| compound | symmetry | system | theory | V/N [Å3/atom] | measured |
|---|---|---|---|---|---|
| zinc-blende AlP | F-43m | -0.75% uniaxial strain along [001] | DFT (LDA) | 20.1 | - |
| cubic Na₆CdCl₈ | Fm3̄m | - | DFT-PBE | 24.7 | - |
| tetragonal Li₅MoNAs₂ | P4/mmm | - | MACE-MPA-0 (machine-learned potential) | 13.9 | - |
| rhombohedral PtCu₂Al₂ | R3m | - | AM05 | 13.6 | - |
| CuZr | Pm-3m | +3% biaxial strain in the (111) plane | DFT-PBE | 18.1 | - |
| orthorhombic Ti₂SiGe | Pmma | +4.5% biaxial strain parallel to (100) | DFT (LDA) | 17.3 | - |
| trigonal Zn₂SSe | P3m1 | +2% biaxial strain parallel to (0001) | DFT (LDA) | 20.8 | - |
| Cd4SSe2Te | P3m1 | -1.5% biaxial strain in the (0001) plane | DFT-PBE | 29.6 | - |
| orthorhombic LaAlO₃ | Imma | +1.2% biaxial strain parallel to (001) | DFT-PBEsol | 11.0 | unstrained LaAlO3 (Pm-3m): volume 11.11 Å³/atom (diffraction) |
| rhombohedral ZnPtF₆ | R3̄ | +0.5% axial strain in the [112̄0] direction | WC | 12.3 | unstrained ZnPtF6 (R-3): volume 12.37 Å³/atom (diffraction) |
| trigonal Zr₂CN | P3̄m1 | - | PET-MAD-S 1.6 (machine-learned potential) | 12.5 | - |
| rhombohedral VNb₅C₆ | R32 | pressure: 3 GPa | DFT-r2SCAN | 11.1 | - |
| h-ScN | - | - | PET-MAD-S 1.6 (machine-learned potential) | 13.3 | ScN (Fm-3m): volume 10.94 Å³/atom (diffraction) |
| trigonal YScAlN₃ | P3m1 | - | DFT-PBE | 11.6 | - |
| tetragonal InPS₄ | I4̄ | - | SevenNet-0 (machine-learned potential) | 25.7 | volume 23.87 Å³/atom (diffraction) |
| rhombohedral CoNi₄Si₁₀ | R3̄m | - | DFT (LDA) | 12.7 | - |
| hexagonal WSe₃ | P6/mmm | - | SevenNet-l3i5 (machine-learned potential) | 30.9 | - |
| Mg5ZnO6 | C2/m | +1% biaxial strain in the (001) plane | rigid-ion Morse (force field) | 9.6 | - |
| trigonal Ti₂Sn₂S₇Se | P3m1 | +1.2% axial strain in the [11̄00] direction | PBE+D3(BJ) | 21.1 | - |
| rhombohedral Zr₅C₂N₃ | R3̄m | - | MACE-MPA-0 (machine-learned potential) | 12.5 | - |
| zinc-blende ZnSe | F-43m | +1% biaxial strain in the (001) plane | PET-OMat-S (machine-learned potential) | 23.8 | unstrained ZnSe (F-43m): volume 22.55 Å³/atom (diffraction) |
| trigonal Si₃CSn₂ | P3m1 | +4.5% biaxial strain parallel to (0001) | rev-vdW-DF2 | 22.7 | - |
| ZrWMo | Imma | - | MACE-MPA-0 (machine-learned potential) | 18.5 | - |
| monoclinic FeCoSn₂ | P2/m | - | DFT-PBEsol | 16.7 | - |
| monoclinic Y₂GeSiO₇ | Cm | - | MACE-MPA-0 (machine-learned potential) | 14.0 | - |
| Zn5S4Te | I-4m2 | -1.5% biaxial strain in the (001) plane | SevenNet-l3i5 (machine-learned potential) | 21.7 | - |
| TaRu | P4/mmm | -2% biaxial strain in the (001) plane | DFT-PBE | 15.8 | unstrained TaRu (P4/mmm): volume 15.79 Å³/atom (diffraction) |
| monoclinic CsRbGe₂Cl₆ | Pm | -1.6% axial strain in the [100] direction | SevenNet-0 (machine-learned potential) | 35.6 | - |
| monoclinic In₇GaTe₄Se₄ | Pm | +1% axial strain in the [100] direction | MACE-MPA-0+D3(BJ) (machine-learned potential) | 32.1 | - |
| tetragonal SnHgSe₂ | P4̄m2 | - | RPBE | 36.3 | - |
| Ga5AlN6 | Cm | -3.6% uniaxial strain along [010] | GFN1-xTB (tight binding) | 12.6 | - |
| orthorhombic PtPdSi | Amm2 | +0.8% biaxial strain parallel to (001) | PET-MAD-S 1.6 (machine-learned potential) | 14.5 | - |